r²SCAN+U, by a search for non-collinear orders gives MnFeF6 (P-3) a net moment with spins free to turn of 3.46 μB per formula unit.

r²SCAN+rVV10 gives TlPbI3 (Cmcm) a volume of 40.6 Å³/atom. In the lab, it shows a volume of 40.81 Å³/atom (diffraction).

HSE06 gives La2CuTiO6 (P21/m) a volume of 12.3 Å³/atom.

r²SCAN+U predicts that BaMnCrO6 (P21/m) has an energy of formation of -2.17 eV/atom.

r2SCAN predicts that CaY2HfSe6 (C2/c) has a density of 5.05 g/cm³, an energy above competing phases of 14 meV/atom and a cohesive energy of 5.20 eV/atom.

r²SCAN+U gives Rb4Fe3GaO8 (Cc) a volume of 16.6 Å³/atom.

HSE06 predicts that Cs3BiTe3 (P213) has a theoretical band gap of 2.22 eV.

r²SCAN+rVV10 predicts that Rb3SbTe4 (100) (Pnma) has a surface energy of 0.27 J/m2.

G0W0@HSE06 predicts that Mg4VO5 (I4/m) (start: HSE06) has a band gap by G0W0 from HSE06 of 4.31 eV, a least direct gap within one spin by G0W0 from HSE06 of 4.31 eV, a splitting of the conduction edge between the spins by G0W0 from HSE06 of 0.00 eV and a splitting of the valence edge between the spins by G0W0 from HSE06 of 0.00 eV.

HSE06 predicts that Ba4HfIr2O12 (R-3m) has a theoretical band gap of 2.00 eV.

r²SCAN+rVV10 gives Mo9O26Cl2 (Cm) an energy of formation of -2.00 eV/atom.

r2SCAN gives the (001) surface of PbTi11N11 (P4/nmm) a surface energy of 0.35 J/m2.